* Al3Ti4 [No. 191]: MACE-MPA-0 (machine-learned potential) ΔEf -0.27 eV atom⁻¹
* ordered In0.2Al0.8N [No. 44]: HSE06 calculated energy gap 3.41 eV; vs experiment: In0.2Al0.8N (alloy, P63mc): band gap 4.44 eV (film, in the basal plane, 300 K, spectroscopic ellipsometry)
* ordered Sn0.2Ge0.8Se0.8Te0.2 [No. 160]: PBEsol bulk modulus B0 47 GPa
* PtIrScMg [No. 99]: WC+SOC calculated energy gap 0.00 eV
* ZnCoHf [No. 63]: MACE-MPA-0 (machine-learned potential) ΔEf -0.38 eV atom⁻¹
* CaIrSn [P4/nmm], +3% biaxial strain in the (001) plane, other dimensions held: optB86b-vdW calculated energy gap 0.00 eV
* AgGeBi [No. 156]: AM05 (remark: doubtful: it includes the strain energy of another functional's geometry) ΔEf 0.21 eV atom⁻¹
* Au2Nb3Ti3 [No. 155]: PBEsol ΔEf -0.32 eV atom⁻¹
* CrB-type VB [Cmcm]: HISS (remark: without LO-TO splitting) highest phonon wavenumber at q = 0 (without LO–TO splitting) 811 cm^-1
* Sn3SeS5 [R3]: r2SCAN calculated energy gap 1.57 eV
* ordered Hf0.5Zr1.5Ni [No. 99]: AM05 DOS within ~0.2 eV of EF 0.887 states/eV per atom
* Cu2SrTe2 [No. 139]: r2SCAN softest optical mode frequency at q = 0 (negative if unstable) 20.67 cm^-1